Calculated properties

formula  space group  system  theory  remark  result  expt.
Mg3Zn2O5  C2/m  -1.5% biaxial strain in the (010) plane  rigid-ion Morse (force field)  -  minimum optical phonon frequency ω_min at the Γ point (imaginary modes negative) 152.2 1/cm  -
CoPt  R-3m  -  PET-OMat-S (machine-learned potential)  -  ΔHf -0.01 eV per atom  CoPt (P4/mmm): formation enthalpy -26.8 kJ/mol (ordered)
TiWCu  No. 129  -  EAM (force field)  -  GH 72.05 GPa; Young's modulus E in the Hill approximation 185.6 GPa; C11 225.0 GPa; C12 111.8 GPa; C13 114.5 GPa; C33 186.8 GPa  -
CsScO2  No. 129  -  GGA-PBEsol  -  minimum optical phonon frequency ω_min at the Γ point (imaginary modes negative) 60.49 1/cm; ε∞ (isotropic average) 3.677; mean phonon thermal conductivity κph at a temperature of 300 K 4.021 W/m-K; κL perpendicular to c at 300 K 5.253 W/m-K; average κL at 300 K (isotopically pure) 4.029 W/m-K; polarization-averaged long-wavelength refractive index 1.917  -
Sr4SnSe5  No. 166  -  r²SCAN  -  atomic volume 30.3 Å³/atom  -
KAgF6  R-3m  at 4.5 GPa  LDA  -  atomic volume 12.1 Å³/atom  -
SrPdO3  P63mc  -  SevenNet-0 (machine-learned potential)  -  atomic volume 14.4 Å³/atom  -
Li2ThGeSe4  No. 10  on the lattice of Li2ThSnSe4  r²SCAN  without LO-TO splitting  highest phonon wavenumber at q = 0 (without LO–TO splitting) 234 1/cm  -
NbWSiC3  No. 156  -0.8% biaxial strain in the (10-10) plane  r2SCAN+SOC  -  atomic volume 12.3 Å³/atom  -
CaNi  No. 194  -  SevenNet-0 (machine-learned potential)  without LO-TO splitting  highest phonon wavenumber at q = 0 (without LO–TO splitting) 209 1/cm  -
Rh3ZnGa2  No. 123  -  GGA-PBEsol  -  ΔHf -0.66 eV per atom  -
MgSc2GeO6  No. 146  -  HSE06  -  calculated Eg (direct) 6.294 eV  -
Al3NPAs  Imm2  -1% biaxial strain in the (001) plane  HSE06  -  calculated band-gap energy 1.02 eV  -
GaS  No. 166  -  TPSSh  -  calculated Eg (direct) 2.447 eV  GaS (3-layer polytype, R-3m): band gap 2.55 eV (film, room-temperature photoluminescence)
CrB-type WB  -  +2.4% uniaxial strain along [010], other dimensions held  r²SCAN  -  nearest-neighbor distance averaged over all atoms 2.097 Å; shortest B nearest-neighbour distance 1.865 Å; distance from B to its farthest first-shell neighbor 1.865 Å  -
Mo  -  +3% uniaxial strain along [001]  r²SCAN  -  DOS near EF (about ±0.2 eV) 0.586 states/eV per atom; Fermi-surface average of vF 8.093 10⁵ m/s; orientationally averaged unscreened plasma frequency 8.517 eV; Drude ħω_p (ab-plane component) 8.541 eV; ωp ∥ c 8.466 eV; ⟨ρλ⟩ (orientational average) 6.312 10⁻¹⁶ Ω m²  Mo (Im-3m): product of resistivity and mean free path 6.2 10⁻¹⁶ Ω m² (film, 295 K, by Fuchs' model, Fuchs-Sondheimer fit of resistivity against thickness); unstrained Mo (Im-3m): plasma energy 7.46 eV (Drude fit by eye to infrared optical constants), plasma energy 7.2 eV (295 K, Drude fit)